| Crystal | Space group | Case | Functional | n(589 nm) with excitonic effects | experimental value |
|---|---|---|---|---|---|
| cubic CaO3Si perovskite | - | +4.5% equibiaxial strain in (110), other strain components zero | HSE06+BSE | 1.975 | unstrained CaO3Si (wollastonite, P-1): refractive index 1.632 (at 589 nm, single listed value) |
| zinc-blende AlAs | F-43m | - | HSE06+BSE | 3.352 | refractive index 3 (at 900 nm) |
| rock-salt AlN | - | +2.4% equibiaxial strain in (001), other strain components zero | HSE06+BSE | 2.407 | unstrained AlN (P63mc): refractive index 2.15 (at 413.3 nm) |
| ordered Hf0.5Zr0.5O2 | Pmn2_1 | -1.5% axial strain in the [100] direction | HSE06+BSE | 2.423 | - |
| BiInO3 | Pna2_1 | +2.4% (001) biaxial strain | HSE06+BSE | 2.580 | - |
| I2SeSr2 | P-3m1 | keeping the Sr2TeI2 lattice | HSE06+BSE | 2.236 | - |
| CdInGaSiO6 | R3 | - | HSE06+BSE | 2.033 | - |
| CsI6In2Y | R3 | - | G0W0+BSE | 2.184 | - |
| AlSbO4 | P21/c | - | HSE06+BSE | 1.960 | - |
| Sc2ZnSnO6 | R3 | +2% uniaxial strain along [0001] | G0W0+BSE | 2.116 | - |
| ordered Mg0.5Zn0.5Se | R3m | -1.2% (0001) biaxial strain | G0W0+BSE | 2.651 | - |
| MgZn3O4 | P-43m | at 8 GPa | HSE06+BSE | 2.079 | - |
| AlB2N3 | P3m1 | under an applied pressure of 4.5 GPa | HSE06+BSE | 2.201 | - |
| gamma-TeO2 | P212121 | - | HSE06+BSE | 2.413 | TeO2 (paratellurite, P41212): refractive index 2.41 (single crystal) |
| Li2InBS4 | I-4 | - | HSE06+BSE | 2.479 | - |
| cubic perovskite O3SiSr | - | -2.4% axial strain in the [110] direction | HSE06+BSE | 1.977 | unstrained O3SiSr (monoclinic): refractive index 1.599 (at 589 nm, smaller of two listed indices) |
| cubic BP | - | - | G0W0+BSE | 3.135 | refractive index 2.98 (single crystal, Brewster angle at 778 nm) |
| ordered Sr0.5Ca0.5ZnTeO5 | C2 | - | G0W0+BSE | 1.828 | - |